Simulation summary

formula & space group & case & functional & remark & result & lab value \\
\hline
PF3 & Ama2 & -1.5% biaxial strain in the (100) plane & r2SCAN+D3(BJ) & doubtful & reciprocal of the direction-averaged inverse hole effective mass 5.179 m0 & - \\
rhombohedral Co$_8$WTa$_3$ & No. 160 & ferromagnetic configuration & SCAN+rVV10 & - & magnetization M 0.99 Bohr magnetons per atom & - \\
monoclinic GeBr$_4$ & No. 15 & 8 GPa & PBEsol+D3 & - & electron effective mass m* 0.81 m0 & - \\
rock-salt InAs & Fm-3m & at 1 GPa & vdW-DF-C09 & - & N(E) within ~0.2 eV of E$_F$ 0.585 states/eV per atom; Fermi velocity averaged over the Fermi surface 8.210 10⁵ m/s; modulus of rigidity (Hill average) 29.53 GPa; polycrystalline Young's modulus (Hill) 77.95 GPa; elastic stiffness coefficient c$_{11}$ 153.7 GPa; elastic stiffness coefficient c$_{12}$ 31.43 GPa & InAs (F-43m) at ambient pressure: shear modulus = 29.5 GPa (isotropic average of measured elastic constants), Young's modulus = 74 GPa \\
orthorhombic ScGaIn$_4$Sb$_6$ & No. 25 & - & vdW-DF & doubtful: the gap is so narrow that the bands may be inverted & electron effective mass m* 0.04 m0 & - \\
rhombohedral BiAu$_2$AgBa$_4$ & No. 166 & - & r2SCAN+SOC & - & N(E) within ~0.2 eV of E$_F$ 0.574 states/eV per atom & - \\
tetragonal Ni$_9$CrSc$_2$ & No. 123 & - & BEEF-vdW & - & magnetization M 0.09 Bohr magnetons per atom & - \\
orthorhombic Sc$_4$Te$_3$Se & No. 65 & - & LDA & - & N(E) within ~0.4 eV of E$_F$ 0.653 states/eV per atom & - \\
rhombohedral AlRuBi$_2$O$_6$ & No. 148 & +1.5% isotropic strain within the (0001) plane & PBEsol & - & magnetization M 0.10 Bohr magnetons per atom & - \\
C2H6Zn & P21/c & at 2 GPa & rVV10 & doubtful: it relaxed to a cell whose proportions differ from the given one's by over 8% & electron effective mass m* 1.20 m0 & - \\
hexagonal ZnAgSr & No. 189 & - & HSE12s & - & cell volume per atom 26.1 Å^3/atom & - \\
orthorhombic Ni$_3$PtFe$_3$Mn & No. 44 & +1% isotropic strain within the (001) plane & vdW-DF2 & - & N(E) within ~0.2 eV of E$_F$ 1.086 states/eV per atom; spin polarisation near the Fermi level -26.99 %; largest local magnetic moment (spin contribution) 3.051 Bohr magnetons & - \\
hexagonal SiO$_2$ & No. 182 & ε_[11-20] = -2.4%, uniaxial & r²SCAN & - & median optical transition energy 14.33 eV & - \\
monoclinic KCN & No. 9 & 1.5 GPa & DD-PBE0 & - & strong optical absorption onset E$_{onset}$ at 10 μm⁻¹ 10.38 eV; reflectivity R(λ = 589 nm) 3.304 %; index of refraction n for 589 nm light 1.444; extinction coefficient at 589 nm 0.000; index of refraction n for 193 nm light 1.518; extinction coefficient at 193 nm 0.000 & KCN (cubic, Fm-3m) at ambient pressure: refractive index = 1.41 (at 589 nm) \\
B2AsSb & R3m & on the lattice of B2PSb & r²SCAN & - & bulk modulus 156 GPa & - \\
BaNi4O8 & R-3m & - & HSE06 & doubtful & computed E$_g$ 1.35 eV & - \\